DFT results

formula  symmetry  case  method  remark  result  lab value
Al1 As1  -  -  PET-OMat-S (machine-learned potential)  -  shear modulus (Hill average) 39.82 GPa; Young's modulus (Hill average) 99.63 GPa; elastic constant C11 103.2 GPa; elastic constant C12 48.43 GPa; elastic constant C44 51.16 GPa; Poisson's ratio (Hill average) 0.251  shear modulus = 42.4 GPa, Young's modulus = 116 GPa, C11 = 120.5 GPa (cubic, 298 K), C12 = 57 GPa, C44 = 57 GPa (zincblende, 298 K), Poisson's ratio = 0.27
(11-20) rhombohedral Al2 Mg1 N2 surface  R-3m  7.6 Å thick film  LDA  -  ionization energy 4.06 eV  -
(100) tetragonal Bi2 O2 S1 surface  I4/mmm  3.8 Å thick film  PBEsol  -  ionization energy 5.02 eV  -
hexagonal C8 Rb1  P6/mmm  -  LDA  without LO-TO splitting  highest zone-center phonon 1417 cm⁻¹  C8 Rb1 (Fddd): highest zone-centre phonon = 1490 cm⁻¹ (4 K, Raman)
orthorhombic Hf1 O4 Sr2  Pbam  -  PBE  -  calculated smallest direct gap 3.512 eV  -
(11-20) hexagonal Lu1 Mg1 surface  P-6m2  8.2 Å thick film  PBE  -  work function 3.03 eV  -
(11-20) α-GeTe surface  -  8.4 Å thick film  PBE  -  mean distance to the nearest neighbour 2.808 Å; distance between the film's outermost nuclei 6.541 Å; shortest distance between two atoms 2.808 Å  -
tetradymite-type Bi2Te2Se  R-3m  2D sheet, 2 monolayers  HSEsol  -  calculated smallest direct gap 0.956 eV  Bi2Te2Se (R-3m): band gap = 0.3 eV (n-type)
Si3GeC2  Cc  -  HSEsol  doubtful: the step to a band edge, which was taken from another method's bands, may not hold here  calculated band gap 0.72 eV  -
Hg2SSe  P3m1  (11-20) surface, 8.5 Å film  HSE06  -  calculated smallest direct gap 1.671 eV  -
orthorhombic Ca1 Ir1 O3  Cmcm  -  PBEsol  -  density of states within about 0.4 eV of the Fermi level 0.498 states/eV per atom  -
monoclinic Na3 O4 Sb1  P2/c  -  LAK  doubtful: it includes the strain energy of another functional's geometry  formation energy -1.94 eV per atom  Na3 O4 Sb1 (phase not stated): formation enthalpy = -346.4 kcal/mol
Co2PtPdSi4  Pm  neutral Si-on-Pd antisite, 32-atom cell  PBE  -  density of states within about 0.4 eV of the Fermi level 0.304 states/eV per atom  -
PdSeS  P21/c  -  PBEsol  -  volume 20.2 Å³ per atom  -
monoclinic C2 Ge1 Si2 Sn1  Cm  neutral V_C defect (next to 3 Si and 1 Sn), cell size N_atoms = 36  LAK  -  density of states within about 0.4 eV of the Fermi level 0.134 states/eV per atom  -
Pt2GeSi  Pmc21  (010) surface, 12.0 Å film  PBEsol  -  surface energy 1.96 J/m²  -
monoclinic Hf2 S4 Se2 Zr1  C2/m  -  r²SCAN+D3(BJ)  -  volume 23.6 Å³ per atom  -
orthorhombic Mo1 N3 W2  Amm2  neutral Mo_W defect (site 2 of 2), 30-atom supercell, referenced to the pure elements  PBEsol  -  formation energy -0.54 eV  -
orthorhombic Fe2 Mn1 Ni5  C222  -  PBEsol  -  density of states within about 0.4 eV of the Fermi level 1.096 states/eV per atom; spin polarisation near the Fermi level -21.97 %; largest spin moment on one atom 2.781 μB  -
cubic Hf1 Te2  Fd-3m  -  PBE  -  calculated band gap 0.00 eV  -
hexagonal Ta5Si3  P6_3/mcm  neutral N_i defect, 32-atom host supercell, Ta-rich regime  PBE  -  formation energy -3.27 eV  -
trigonal Cd6 S1 Te5  P31m  -  PBEsol  doubtful  static dielectric constant 11.8  -
tetragonal C1 N1 Nb1 Ti1  I-4m2  -  revPBE  doubtful: it includes the strain energy of another functional's geometry  formation energy -1.01 eV per atom  -
monoclinic Sb4 Se3 Te3  Pm  2D sheet, 2 monolayers  r²SCAN+D4  -  calculated band gap 0.47 eV  bulk Sb2Se1.5Te1.5 (alloy): optical gap = 0.09 eV (optical properties)
Ta2AsP  Imm2  -  PBEsol  -  bulk modulus 205 GPa  -
monoclinic As3 Ga6 N1 P2  Cm  -  r²SCAN  -  formation energy -0.36 eV per atom  -
(100) tetragonal S2 Se2 Te1 Zn5 surface  I-4m2  8.1 Å thick film  PET-OMat-S (machine-learned potential)  -  surface energy 0.29 J/m²  -
tetragonal Si3 Sr5  I4/mcm  neutral V_Si defect (9-fold site), 32-atom host supercell, Si-rich regime  optB88-vdW  doubtful: it includes the strain energy of another functional's geometry  formation energy 1.75 eV  -
tetragonal WO3  P4/nmm  neutral V_O defect (next to 1 W), cell size N_atoms = 32  PBE  doubtful  net spin moment of the cell 0.422 μB; largest spin moment on one atom 0.096 μB  -
orthorhombic Hf1 N1 Zr1  Pmn2_1  -  PET-OMAD-S (machine-learned potential)  doubtful: the cell is unstable against strain in DFT  shear modulus (Hill average) 88.73 GPa; Young's modulus (Hill average) 227.9 GPa  -
K2TaSbO6  P4/mmm  N substituting for O (next to 2 Ta), 16.7% N  PBEsol  -  net spin moment of the cell 1 μB; largest spin moment on one atom 0.598 μB  -
WMoS3Te  P3m1  Se substituting for S (site 1 of 3), 1 in 12  r²SCAN+D3(BJ)  -  lattice constant a 3.259 Å; lattice constant c 12.88 Å; mean distance from the doped site to its 3 nearest neighbours 2.540 Å; change in volume per atom 1.095 %  -